Formula; Symmetry; Case; Functional; Remark; Result; measured
Li2CdSiTe4; No. 82; +6.75% [100]/[001] shear strain; PW91; doubtful; electron band mass 0.61 mₑ; -
SbBP2; P3m1; at 1.5 GPa; rev-vdW-DF2; -; cell volume per atom 19 Å^3/atom; -
PdNi3Si4; No. 146; -; MACE-MPA-0 (machine-learned potential); -; lowest zone-centre optic mode frequency (negative when imaginary) 110.7 cm^-1; -
SmY; No. 194; -; GGA-PBEsol; not the ground state; "D(E) averaged from about 0.2 eV below to about 0.2 eV above EF 4.386 states/eV per atom; Fermi-surface average of vF 0.690 10⁵ m/s; spin polarization around the Fermi energy 65.45 %; G_Hill 18.37 GPa; E_VRH 45.37 GPa; single-crystal elastic constant C11 55.14 GPa"; -
Ti6SnSb; No. 187; 7.5 GPa; SevenNet-0 (machine-learned potential); -; cell volume per atom 17 Å^3/atom; -
MoMn2BiO8; No. 12; -; PBE+U; -; largest atomic spin magnetic moment 4.100 μB; -
Ag2As2S3Te3; No. 8; -; GGA-PBE; -; cell volume per atom 31 Å^3/atom; -
monoclinic AlGaO3; -; -; GGA-PBE; -; E_f -2.4 eV atom⁻¹; -
CaAgAs; No. 194; using the CaAuAs cell parameters; GGA-PBE; -; lowest zone-centre optic mode frequency (negative when imaginary) -32.43 cm^-1; -
TaWMoNi; F-43m; -; EAM (force field); -; bulk modulus B0 217 GPa; -
CoNiSi2; No. 4; +2% strain along the [001] axis, no transverse cell relaxation; GGA-PBE; -; "D(E) averaged from about 0.2 eV below to about 0.2 eV above EF 0.422 states/eV per atom; total energy per atom referenced to zero strain 3.798 meV/atom; tension-positive uniaxial stress 5.535 GPa"; -
PtNi3GeSi3; Pm; -; GGA-PBE; -; D(E) averaged from about 0.2 eV below to about 0.2 eV above EF 0.307 states/eV per atom; -
orthorhombic CaCl2; Pnnm; -; GGA-PBEsol; without LO-TO splitting; highest optical phonon frequency at Γ 246 cm^-1; -
GeSnSSe3; -; atomically thin sheet, using the TiSnSSe3 cell parameters; GGA-PBEsol; doubtful; electron work function 5.6 eV; -
NbSbBr; P3m1; -; rev-vdW-DF2; -; "D(E) averaged from about 0.2 eV below to about 0.2 eV above EF 0.819 states/eV per atom; Fermi-surface average of vF 3.206 10⁵ m/s"; -
BN; No. 187; (0001) plane strained biaxially by +3%; r²SCAN+rVV10; -; lowest zone-centre optic mode frequency (negative when imaginary) 56.72 cm^-1; -
Zr2SSe2Te; No. 156; +2% strain along the [1-100] axis, no transverse cell relaxation; GGA-PBEsol; -; D(E) averaged from about 0.4 eV below to about 0.4 eV above EF 0.454 states/eV per atom; -
Ga2GeSiO7; No. 8; -; GGA-PBE; doubtful; directional harmonic mean hole mass ⟨1/mh*⟩⁻¹ 2.159 mₑ; -
EuSm2Se4; No. 122; -; PBE+U; -; E_f -2.2 eV atom⁻¹; -
ordered In0.75Ga0.25P; No. 25; (001) plane strained biaxially by -1.5%; PBE+D3(BJ); -; calculated band gap 0.9 eV; In0.75Ga0.25P (P63mc): band gap 1.6 eV (nanostructure, 10 K, photoluminescence assigned to band-to-band emission)
TiTaC2; No. 123; -; MACE-MPA-0 (machine-learned potential); -; cell volume per atom 11 Å^3/atom; -
Ca3WO6; No. 148; (0001) plane strained biaxially by +1%; r²SCAN; -; "lattice parameter a 9.484 Å; c lattice constant 10.88 Å; theoretical density 4.702 g/cm3; average distance from each atom to its closest neighbor 2.047 Å; shortest bond length from W to its first coordination sphere 1.936 Å; maximum first-shell bond length around tungsten 1.943 Å"; -
LaYO3; No. 156; (10-10) plane strained biaxially by +2.25%; WC; -; cell volume per atom 15 Å^3/atom; -
Li4AgCuBi2; No. 160; -; PET-OMat-S (machine-learned potential); -; lowest zone-centre optic mode frequency (negative when imaginary) 31.99 cm^-1; -